Simulation summary

revPBE predicts that half-Heusler HfPdSn has an isotropic Poisson ratio (VRH) of 0.293, a polycrystalline longitudinal sound velocity of 4.343 km s⁻¹, a vt (polycrystal) of 2.351 km s⁻¹ and a Debye characteristic temperature from elastic data of 279.1 K.
DFT (PBEsol) gives As in Pm-3m an isotropic Poisson ratio (VRH) of 0.294, a polycrystalline longitudinal sound velocity of 4.839 km s⁻¹, a vt (polycrystal) of 2.612 km s⁻¹ and a Debye characteristic temperature from elastic data of 322.3 K. When As (R-3m) is measured, the Debye temperature is 282 K (calorimetric, crystalline).
r2SCAN meta-GGA gives rocksalt InN an isotropic Poisson ratio (VRH) of 0.254, a polycrystalline longitudinal sound velocity of 6.266 km s⁻¹, a vt (polycrystal) of 3.598 km s⁻¹ and a Debye characteristic temperature from elastic data of 510.4 K. In the lab, InN (P63mc) shows a Debye temperature of 660 K (calorimetric, fit over narrow temperature range, heat capacity Debye fit).
rSCAN gives TlI in Fm-3m an isotropic Poisson ratio (VRH) of 0.325, a polycrystalline longitudinal sound velocity of 1.978 km s⁻¹, a vt (polycrystal) of 1.008 km s⁻¹ and a Debye characteristic temperature from elastic data of 95.54 K. As measured, TlI (Cmcm) has a Debye temperature of 103 K (polycrystal, calorimetric, specific heat at 1.7-20 K).
DFT (PBEsol) predicts that rock-salt LiBr in Fm-3m has an isotropic Poisson ratio (VRH) of 0.229, a polycrystalline longitudinal sound velocity of 3.866 km s⁻¹, a vt (polycrystal) of 2.291 km s⁻¹ and a Debye characteristic temperature from elastic data of 279.3 K. In experiments on it, the Poisson's ratio is 0.255 (NaCl structure, polycrystal, 298 K, Voigt-Reuss-Hill average of single-crystal constants, from single-crystal elastic constants), the longitudinal speed of sound is 3.62 km/s (298 K), the transverse speed of sound is 2.083 km/s (rock salt, 295 K, Hill average of single-crystal elastic constants, ultrasonic pulse) and the Debye temperature is 248 K (from elastic constants).
r2SCAN meta-GGA gives PbGeO3 in Pm-3m an isotropic Poisson ratio (VRH) of 0.243, a polycrystalline longitudinal sound velocity of 6.256 km s⁻¹, a vt (polycrystal) of 3.646 km s⁻¹ and a Debye characteristic temperature from elastic data of 537.1 K.
r2SCAN+D3(BJ) predicts that half-Heusler MgCuBi in F-43m has an isotropic Poisson ratio (VRH) of 0.274, a polycrystalline longitudinal sound velocity of 3.860 km s⁻¹, a vt (polycrystal) of 2.152 km s⁻¹ and a Debye characteristic temperature from elastic data of 258.9 K.
DFT (PBE) gives In3GaP4 in P-43m an isotropic Poisson ratio (VRH) of 0.269, a Vickers hardness (empirical model) of 5.202 GPa, a polycrystalline longitudinal sound velocity of 4.941 km s⁻¹, a vt (polycrystal) of 2.778 km s⁻¹ and a Debye characteristic temperature from elastic data of 314.6 K.
vdW-DF gives CdTaO3 in Pm-3m an isotropic Poisson ratio (VRH) of 0.355, a polycrystalline longitudinal sound velocity of 5.604 km s⁻¹, a vt (polycrystal) of 2.657 km s⁻¹ and a Debye characteristic temperature from elastic data of 375.7 K.
DFT (PBE) gives AlSbO3 in Pm-3m an isotropic Poisson ratio (VRH) of 0.250, a polycrystalline longitudinal sound velocity of 7.434 km s⁻¹, a vt (polycrystal) of 4.292 km s⁻¹ and a Debye characteristic temperature from elastic data of 646.1 K.
DFT (PBE) predicts that YAl2 in Fd-3m has an isotropic Poisson ratio (VRH) of 0.201, a polycrystalline longitudinal sound velocity of 6.408 km s⁻¹, a vt (polycrystal) of 3.921 km s⁻¹ and a Debye characteristic temperature from elastic data of 472.1 K. When YAl2 (Fd-3m) is measured, the Debye temperature is 473 K (MgCu2 type, calorimetric, specific heat).
DFT (PBEsol) predicts that zincblende HfC in F-43m has an isotropic Poisson ratio (VRH) of 0.438. When HfC (cubic, Fm-3m) is measured, the Poisson's ratio is 0.18.